CdGaAlSSe3 [P1], biaxial ε_∥ = -1%, (001) plane | hybrid DFT (HSE06) | theoretical electronic band gap: 2.99 eV
HfTa2Al4 [I4/mmm] | MS-B86bl (remark: doubtful: the average over energy may be far from the value at the Fermi level itself, and can even change the other way) | density of electronic states g(E) within roughly 0.2 eV on either side of the Fermi level: 0.330 states/eV per atom
VIrMn [P63/mmc] | DFT (r2SCAN) | density of electronic states g(E) within roughly 0.2 eV on either side of the Fermi level: 1.065 states/eV per atom
3R-tantalum disulfide, uniaxial strain ∥ [0001]: -2% | r2SCAN+D3(BJ) (remark: without LO-TO splitting) | highest Γ-point phonon frequency: 411 1/cm [experimental value: unstrained TaS2 (2H, P63/mmc): highest zone-centre phonon = 404 cm⁻¹ (single crystal, 300 K, Raman spectroscopy)]
YCuS2 [P3m1] | DFT-PBEsol | atomic volume: 19.5 Å^3/atom [experimental value: YCuS2 (Pnma): volume = 21.06 Å³/atom (diffraction)]
B3 calcium oxide | PBEsol+D3(BJ) | E − E_rocksalt: 309.1 meV/atom
Ca4SeSF4 [C2/m] | DFT (LDA) | theoretical minimum direct band gap: 2.926 eV
half-Heusler NbIrGe [F-43m] | DFT (LDA) | theoretical minimum direct band gap: 1.089 eV
HfSSe [P3m1], under 6 GPa | PBEsol0 | theoretical electronic band gap: 1.36 eV
ZrNbGa4 [F-43m] | PBEsol+DMFT | maximum PM-phase persistent d-shell moment: 0.053 μ_B | largest equal-time local magnetic moment of any d shell: 1.738 μ_B | quasiparticle mass renormalisation: 1.043
NbTi2MoB4 [Amm2] | PET-MAD-S 1.6 (machine-learned potential) | formation energy: -0.89 eV per atom
IrNiCuAl [F-43m] | DFT (r2SCAN) (remark: without LO-TO splitting) | highest Γ-point phonon frequency: 325 1/cm
ordered GeAl0.5Ga1.5O4 [P1] | DFT (r2SCAN) | average distance from Al to its 4 nearest neighbors: 1.765 Å
TaNb2N3 [P31m], lattice parameters set to TaW2N3 values | DFT-PBEsol | density of electronic states g(E) within roughly 0.4 eV on either side of the Fermi level: 0.350 states/eV per atom
Sr4AsBiO [I4mm] | optPBE-vdW | electron effective mass: 0.25 m0
Pd2In3 [P-3m1], biaxial ε_∥ = -1.6%, (0001) plane | TM | atomic volume: 19.3 Å^3/atom
BaLa2O4 [Cmcm] | GW (G0W0 from r2SCAN) | theoretical minimum direct band gap: 4.074 eV
ordered In0.5Al0.5As0.75Sb0.25 [R3m], uniaxial strain ∥ [1-100]: +2% | HISS | theoretical minimum direct band gap: 0.558 eV | E(ε) − E(0): 3.183 meV/atom | uniaxial normal stress (compression negative): 1.942 GPa
WP4 [C2/m] | DFT-PBEsol | formation energy: -0.26 eV per atom
Be2Al2Si2P5N [P1], uniaxial strain ∥ [100]: -1.2% | DFT (r2SCAN) | maximum first-shell bond length around nitrogen: 2.011 Å | mean transverse normal strain: 0.238 %
ZrCo2P2 [P-3m1], under 1.5 GPa | PBEsol+DMFT | maximum PM-phase persistent d-shell moment: 0.152 μ_B | largest equal-time local magnetic moment of any d shell: 1.381 μ_B | quasiparticle mass renormalisation: 1.225
HgBeZn2S2Se2 [P2], strained +4.5% in shear between [001] and [010] | PET-MAD-S 1.6 (machine-learned potential) (remark: without LO-TO splitting) | highest Γ-point phonon frequency: 495 1/cm
Si3Ge2Sn [P3m1] | DFT (r2SCAN) | atomic volume: 23.2 Å^3/atom
YScO3 (yttrium scandate) [P63/mmc] | SevenNet-l3i5 (machine-learned potential) | formation energy: -3.52 eV per atom